{"formula": "copper(II) molybdate-III", "case": "(010) face, 4.8 Å thick layer", "xc": "HSE06 hybrid DFT", "remark": "not the ground state", "mean distance to the nearest neighbour [Å]": 1.782, "distance between the film's outermost nuclei [Å]": 4.587, "shortest distance between two atoms [Å]": 1.749}
{"formula": "Br4Cs2F2V", "sg": "#139", "xc": "HSE06 hybrid DFT", "volume [Å³/atom]": 34.7}
{"formula": "AlCuSeTe", "sg": "#9", "case": "(010) face, 8.2 Å thick layer", "xc": "HISS", "ionization potential [eV]": 6.11}
{"formula": "SbSc5Se5", "sg": "#12", "xc": "r2SCAN meta-GGA", "lattice constant a [Å]": 12.31, "lattice constant b [Å]": 5.541, "lattice constant c [Å]": 7.798, "density [g/cm³]": 4.871, "mean distance to the nearest neighbour [Å]": 2.717, "β of the conventional cell [°]": 108.2}
{"formula": "ZrSnS2Se2", "sg": "Cm", "case": "neutral S-on-Sn antisite, 24-atom cell, from the pure elements", "xc": "LAK", "remark": "doubtful: it includes the strain energy of another functional's geometry", "formation energy [eV]": 2.61}
{"formula": "In4AlPSb4", "sg": "Imm2", "case": "(100) surface, 6.7 Å film", "xc": "r2SCAN meta-GGA", "ionization potential [eV]": 5.01}
{"formula": "Ba4La3Te8Y", "sg": "#166", "case": "neutral Ba vacancy (V_Ba) (site 2 of 2), 32-atom supercell, elemental reference states", "xc": "PET-MAD-S 1.6 (machine-learned potential)", "formation energy [eV]": 1.57}
{"formula": "SSc2Se", "sg": "#160", "case": "neutral Sc vacancy (V_Sc) (site 2 of 2), 52-atom supercell, elemental reference states", "xc": "r2SCAN+D3(BJ)", "formation energy [eV]": 2.14}
{"formula": "IrMn2N", "sg": "#187", "case": "(11-20) face, 6.6 Å thick layer", "xc": "HSE06 hybrid DFT", "magnetic moment [μB/atom]": 2.20}
{"formula": "NbTi", "case": "(110) film, ~14 Å thick, outermost Nb replaced by Ta", "xc": "DFT (PBEsol)", "work function [eV]": 4.64}
{"formula": "In2PSb", "sg": "#6", "case": "neutral In vacancy (V_In) (site 5 of 6), 24-atom supercell, elemental reference states", "xc": "PET-OMAD-S (machine-learned potential)", "formation energy [eV]": 2.45}
{"formula": "Al11RuY", "sg": "#2", "case": "neutral Y on the Al site (Y_Al) (next to 10 Al), simulation box of 26 atoms", "xc": "r2SCAN meta-GGA", "mean outward shift of the defect site's first shell of neighbours [Å]": 0.073, "largest shift of a host atom [Å]": 0.118}
{"formula": "orthorhombic lanthanum cuprate", "xc": "DFT (PBEsol)", "formation energy [eV/atom]": -2.66}
{"formula": "CaYSc2Se4", "sg": "P2/m", "case": "neutral Y interstitial, 32-atom cell, from the pure elements", "xc": "HSE06 hybrid DFT", "remark": "doubtful: it includes the strain energy of another functional's geometry", "formation energy [eV]": 4.10}
{"formula": "Co2Nb", "sg": "#227", "case": "Au-for-Nb substitution (Au_Nb), 1 out of 8", "xc": "PBEsol+DMFT", "largest lasting moment of a d shell in the paramagnet [μB]": 0.290, "largest instantaneous moment of a d shell [μB]": 1.751}
{"formula": "α-PbO2-type titania", "observed": "TiO2 (Pbcn): band gap 3.18 eV (powder, nanostructure, valence-loss EELS and UV-VIS diffuse reflectance)", "xc": "DD-r2SCANH", "computed widest gap near the Fermi level [eV]": 4.347, "computed gap between filled and empty levels [eV]": 4.347}
{"formula": "CrIr5", "sg": "Cmmm", "case": "(010) surface, 5.7 Å film", "xc": "r2SCAN+SOC", "remark": "doubtful", "work function [eV]": 5.25}
{"formula": "Ni9InSn2", "sg": "P4/mmm", "case": "neutral Sn vacancy, 48-atom cell, from the pure elements", "xc": "r2SCAN meta-GGA", "formation energy [eV]": 3.02}
{"formula": "Ag4Cu3", "sg": "#12", "case": "(110) face, 10.9 Å thick layer", "xc": "DFT (PBEsol)", "work function [eV]": 4.42}
{"formula": "AgAlHg2S4", "sg": "#40", "xc": "HSE06 hybrid DFT", "volume [Å³/atom]": 24.0}
{"formula": "HfMgN2", "sg": "#141", "case": "Ca-for-Mg substitution (Ca_Mg), 10% Ca-doped", "xc": "r2SCANh", "computed widest gap near the Fermi level [eV]": 1.756, "computed gap between filled and empty levels [eV]": 1.756}
{"formula": "Fe2Ni3PdPt2", "sg": "#99", "xc": "SOGGA", "density of states within about 0.4 eV of the Fermi level [states/eV per atom]": 0.981, "spin polarisation near the Fermi level [%]": -56.62, "largest spin moment on one atom [μB]": 3.093}
{"formula": "CdCu6Mg3PdPt", "sg": "#160", "xc": "PET-OMat-S (machine-learned potential)", "shear modulus (Hill average) [GPa]": 41.82, "Young's modulus (Hill average) [GPa]": 110.8, "highest zone-centre vibration of the computed cell [cm⁻¹]": 301.9, "energy of mixing from Mg4PdPtCu6 and Cd4PdPtCu6 in the R-3m structure [meV/atom]": -1.982, "Poisson's ratio (Hill average)": 0.325, "longitudinal speed of sound in a polycrystal [km/s]": 4.514}
{"formula": "Cd2H2O3", "sg": "#164", "case": "sheet, 1L", "xc": "HSE06+D3", "computed smallest direct gap [eV]": 2.433}